DFT results

PBE+U gives Sr2Ni2Zn5F18 (strontium nickel zinc fluoride) (P-1) a largest on-site spin moment of 1.840 Bohr magnetons.

GGA-PBEsol predicts that BaNi2P2O8 (R-3) (+1% biaxial strain in the (10-10) plane) has a largest on-site spin moment of 1.560 Bohr magnetons, an E_strain of 0.797 meV atom⁻¹ and a ⟨σ∥⟩ (tension positive) of 1.430 GPa. As measured, unstrained BaNi2P2O8 (R-3) has an ordered moment of 2 μB (for Ni, 4.2 K, neutron diffraction).

r²SCAN predicts that MnCu2Ti2F14 (Cm) has a largest on-site spin moment of 4.610 Bohr magnetons.

rSCAN gives HfTi2VO8 (Cmm2) a largest on-site spin moment of 0.978 Bohr magnetons.

r²SCAN predicts that KCoSbO4 (R-3) has a largest on-site spin moment of 2.690 Bohr magnetons.

WC+U predicts that cadmium manganite (Fddd) has a largest on-site spin moment of 3.613 Bohr magnetons.

HSE gives Ruddlesden–Popper Sr2FeO3F (+1% (001) biaxial strain, out-of-plane dimension fixed) a largest on-site spin moment of 4.172 Bohr magnetons.

GGA-PBE predicts that V3RuPd2As3 (vanadium ruthenium palladium arsenide) (Cm) has a largest on-site spin moment of 1.690 Bohr magnetons.

GGA-PBEsol gives Mn2TeSe (R-3m) (+1.5% shear strain between [11-20] and [0001]) a largest on-site spin moment of 3.880 Bohr magnetons, an E_strain of 0.577 meV atom⁻¹ and a shearing stress of 0.598 GPa.

GGA-PBE predicts that NiAs2O6 (P-31m) (-1% biaxial strain in the (0001) plane) has a largest on-site spin moment of 1.658 Bohr magnetons, an E_strain of 3.119 meV atom⁻¹ and a ⟨σ∥⟩ (tension positive) of -4.597 GPa. When unstrained NiAs2O6 (P-31m) is measured, the ordered moment is 2.11 μB (for Ni).

PBE+U predicts that Ba4Cr3SnO12 (barium chromium tin oxide) (C2/m) has a largest on-site spin moment of 2.150 Bohr magnetons.

GGA-PBE predicts that Lu2Mn2Ge3Si (Immm) has a largest on-site spin moment of 2.220 Bohr magnetons.

PBE+U predicts that NaAgCrF6 (sodium silver chromium fluoride) (P321) has a largest on-site spin moment of 2.830 Bohr magnetons.

PBE+U gives BaLa2MnO5 (barium lanthanum manganese oxide) (I4/mcm) a largest on-site spin moment of 4.450 Bohr magnetons.

r²SCAN gives Ag2CoF5 (silver cobalt fluoride) (C2/c) a largest on-site spin moment of 3.150 Bohr magnetons.

TPSS gives BaNi2Sb2O8 (R3) a largest on-site spin moment of 1.539 Bohr magnetons.

GGA-PBE predicts that a sheet of SnGeRhVTe6 (+4.8% biaxial strain in its plane) has a largest on-site spin moment of 1.840 Bohr magnetons, an E_strain of 37.44 meV atom⁻¹ and an average in-plane stress σ2D (+ tensile, − compressive) of 2.765 N/m.

LDA predicts that CdMnS2 (C2/m) (+1% biaxial strain in the (001) plane) has a largest on-site spin moment of 4.554 Bohr magnetons.

GGA-PBEsol predicts that SbVO4 (I-4m2) (remark: not the ground state; doubtful) has a largest on-site spin moment of 1.331 Bohr magnetons.

GGA-PBE predicts that the K-Mn-Pt compound K4Mn2Pt7 (C2/m) has a largest on-site spin moment of 3.280 Bohr magnetons.

r²SCAN predicts that Pr2TiAlO6 (praseodymium titanium aluminum oxide) (R-3) has a largest on-site spin moment of 2.141 Bohr magnetons.

GGA-PBEsol gives tetragonal rutile vanadium(IV) oxide (remark: doubtful) a largest on-site spin moment of 0.800 Bohr magnetons.

GGA-PBE gives VTiNbO6 (Cm) (-1.5% biaxial strain in the (001) plane) a largest on-site spin moment of 1.606 Bohr magnetons, an E_strain of 4.776 meV atom⁻¹ and a ⟨σ∥⟩ (tension positive) of -4.063 GPa.

GGA-PBE predicts that an ultrathin sheet of molybdenum(III) chloride (biaxial strain ε∥ = +2.4%) has a largest on-site spin moment of 0.000 Bohr magnetons.